Calculated properties

1. NaBa3VO6 in R-3c: r2SCAN meta-GGA density 5.62 g/cm3, decomposition energy ΔE_d (compound minus competing phases) 60 meV atom⁻¹, energy of cohesion 5.38 eV per atom
2. CsK2Au3Sb2 in R-3m, No. 166, Na interstitial (Na_i): a hydrogen-like model (on r2SCAN+rVV10's band mass) (remark: a hydrogen-like estimate) donor transition level below the conduction band minimum 0.02 eV, deepest defect level measured from the nearest band edge 0.02 eV
3. V12NiGa3 in Pmmm, No. 47: r2SCAN meta-GGA theoretical electronic band gap 0.0 eV
4. Li2ZnGeTeS3 in P1, No. 1: r2SCAN+rVV10 volume per atom 22 Å^3/atom
5. NiAg40Au15 in P1, No. 1: r2SCAN meta-GGA B_0 116 GPa
6. RuW7Si16O48 in C2, No. 5: HSE06 hybrid DFT net spin moment 0.0 μB/atom
7. TiAg3 in Pmmn: r2SCAN meta-GGA formation enthalpy 0.1 eV per atom
8. AlTi8Nb8Sb7O48 in P1, No. 1, (1-10)-oriented surface: r2SCAN meta-GGA surface energy γ 0.9 J m-2
9. C49 hafnium disilicide in Cmcm, No. 63, (001)-oriented surface: DFT (PBEsol) surface energy γ 1.7 J m-2
10. Sr4(CN2)N2 in Pnma, No. 62: evGW0 from r2SCAN evGW0 direct band gap 2.56 eV
11. Cu2CdGeTeS3 in Cm, No. 8, (010)-oriented surface: r2SCAN meta-GGA (remark: on (010), next to Cd, Cu and S) dissociative chemisorption energy of H2 with fragments on neighbouring sites at the r²SCAN level -0.02 eV
12. Zr2FeCo3 in R-3m: r2SCAN meta-GGA net spin moment 0.9 μB/atom
13. Ca3UN4 in I4/mmm, No. 139, (100)-oriented surface: r2SCAN meta-GGA surface energy γ 0.8 J m-2
14. GdFe4B in P6/mmm, No. 191, (11-22)-oriented surface: r2SCAN meta-GGA WF 3.7 eV
15. In2GeTe in I-42d, No. 122: HSE06+D3 net spin moment 0.0 μB/atom
16. MgZrBi in P4/nmm, No. 129: r2SCAN meta-GGA shear modulus G 23 GPa, Young's modulus 63 GPa
17. NbNi in R-3m, No. 166: r2SCAN+rVV10 formation enthalpy -0.2 eV per atom; vs experimental value: NbNi (phase not stated): formation enthalpy -45.2 kJ/mol
18. La3YO6 in R-3, No. 148, (21-34)-oriented surface: r2SCAN meta-GGA semi-local DFT electron affinity (EA) 0.42 eV, depth of the valence band maximum below the vacuum level in semilocal DFT 4.72 eV
19. In24CrSi23O72 in C2, No. 5: r2SCAN meta-GGA volume per atom 13 Å^3/atom
20. LiMn4N4 in I4/m, No. 87: r2SCAN meta-GGA maximum local magnetic moment 2.71 Bohr magnetons, saturation magnetisation μ_0M_s 0.00 T, modulus of the electron spin polarization P(E_F) 0.00 %, energetic preference for ferromagnetism over the lowest-lying alternative ordering -284 meV per magnetic atom
21. pentafluorophosphorane in P63/mmc, No. 194: HSE06 hybrid DFT theoretical electronic band gap 10.1 eV
22. Nb36PdGa17C18 in P-6m2, No. 187: r2SCAN meta-GGA formation enthalpy -0.6 eV per atom
23. magnesium germanium diphosphide in I-42d, No. 122: r2SCAN meta-GGA r2SCAN-calculated ε_inf 8.38
24. zinc titanium nitride in Pna21, No. 33, Bi-for-Ti substitution (Bi_Ti): r2SCAN, against HSE06's band edges donor transition level below the conduction band minimum 1.62 eV, acceptor energy level E_A measured from the top of the valence band 2.05 eV, deepest defect level measured from the nearest band edge 1.62 eV
25. Y4PtS2 in Cmcm: r2SCAN meta-GGA volume per atom 24 Å^3/atom
26. HfPdGe in Pnma, (112) surface: r2SCAN meta-GGA surface energy γ 1.9 J m-2
27. cubic nickel monoxide: r2SCAN+rVV10 theoretical minimum direct energy gap 2.59 eV; vs experimental value: NiO (R-3m): band gap 4.0 eV (powder, O K-edge x-ray emission and absorption)
28. LuMoO4Cl in P-1, No. 2: HSE06 hybrid DFT volume per atom 17 Å^3/atom
29. Co10GaB3 in Fm-3m, No. 225, H interstitial (H_i): r2SCAN meta-GGA binding energy of an extra hydrogen atom to the host lattice -0.25 eV, effective volume of one added hydrogen atom 1.5 Å^3, difference in total cell magnetic moment (with minus without one interstitial H atom) -0.57 Bohr magnetons, loss of net moment upon insertion of a single hydrogen atom 0.57 Bohr magnetons
30. LiCuSnO4 in C2/m, No. 12: r2SCAN meta-GGA shear modulus G 59 GPa, Young's modulus 149 GPa
31. ScIn28Ga3O48 in P-1, No. 2: r2SCAN meta-GGA net spin moment 0.0 μB/atom
32. Ac2AsTe in Pmmn, No. 59: r2SCAN+rVV10 formation enthalpy -1.8 eV per atom